TM gives Hf4AuHgC2 (space group P-6m2) a V/N of 16.5 Å^3/atom.

r2SCAN meta-GGA predicts that Pd2Zn3 (space group P-3m1) has a V/N of 15.9 Å^3/atom.

DFT (PBEsol) gives Hf6N2TiZr (space group P4/mmm) (P4/mmm-type order, 67% pairs of dissimilar atoms) a V/N of 17.4 Å^3/atom.

HSE06+D3 predicts that C6H4F4Br2P2 (space group P-1) (pressurized to 1.5 GPa) has a V/N of 14.2 Å^3/atom.

SevenNet-0 (machine-learned potential) gives AlIn6Sb7 (space group R3m) (+0.75% [1-100] uniaxial strain) a V/N of 35.6 Å^3/atom.

DFT (PBEsol) predicts that MgTl2CdF6 (space group P4/mmm) (at 3 GPa) has a V/N of 14.8 Å^3/atom.

HSE06 hybrid DFT gives InGa4AlP6 (space group Pmm2) (+1% uniaxial strain along [001]) a V/N of 21.3 Å^3/atom.

r2SCAN meta-GGA predicts that BaAgCuPb2 (space group P4/nmm) has a V/N of 26.7 Å^3/atom.

vdW-DF2 gives Hf3Si (space group Pmmn) a V/N of 20.6 Å^3/atom.

WC predicts that wurtzite BeTe (space group P6_3mc) has a V/N of 22.1 Å^3/atom.

r2SCAN meta-GGA gives Co2GeSi (space group Pmma) (remark: doubtful) a V/N of 12.0 Å^3/atom.

r2SCAN meta-GGA predicts that Co8Fe4GaIn3 (space group Pm-3m) has a V/N of 12.7 Å^3/atom.

DFT (PBEsol) predicts that Co5Ti3 (space group Cmmm) (-0.5% [001] uniaxial strain) has a V/N of 11.8 Å^3/atom.

PET-OMat-S (machine-learned potential) gives ScSb (space group P213) a V/N of 23.6 Å^3/atom. Measurements on ScSb (Fm-3m) find a volume of 25.14 Å³/atom (diffraction).

HSE06 hybrid DFT gives Ag3AsS4 (space group Pmn21) a V/N of 23.0 Å^3/atom. Measurements on it find a volume of 22.33 Å³/atom (diffraction).

DFT (PBEsol) gives CdPb5SeTe5 (space group P3m1) ((0001) biaxial strain, ε = -2.4%) a V/N of 30.7 Å^3/atom.